{"formula": "cubic perovskite PbSnO3", "sg": "Pm-3m", "case": "at 2.5 GPa", "xc": "MS2", "volume [Å³ per atom]": 13.2, "measured": "PbSnO3 (Fd-3m) at ambient pressure: volume = 15.39 Å³/atom (diffraction)"}
{"formula": "trigonal RuCoRh", "sg": "P3m1", "xc": "MACE-MPA-0 (machine-learned potential)", "elastic constant C44 [GPa]": 126.7, "Poisson's ratio (Hill average)": 0.269, "longitudinal speed of sound in a polycrystal [km/s]": 6.452, "transverse speed of sound in a polycrystal [km/s]": 3.628, "elastic Debye temperature [K]": 508.6}
{"formula": "rhombohedral Mg₂Mn₃AlTe₈", "sg": "R-3m", "xc": "vdW-DF-cx", "remark": "doubtful: it includes the strain energy of another functional's geometry", "formation energy [eV per atom]": -0.28}
{"formula": "orthorhombic ordered Sn₀.₅Ge₀.₅N", "sg": "Ima2", "xc": "GGA-PBEsol", "lattice constant a [Å]": 5.627, "lattice constant b [Å]": 7.693, "lattice constant c [Å]": 5.089, "density [g/cm³]": 6.614, "mean distance to the nearest neighbour [Å]": 1.955, "shortest distance from N to its first shell of neighbours [Å]": 1.831}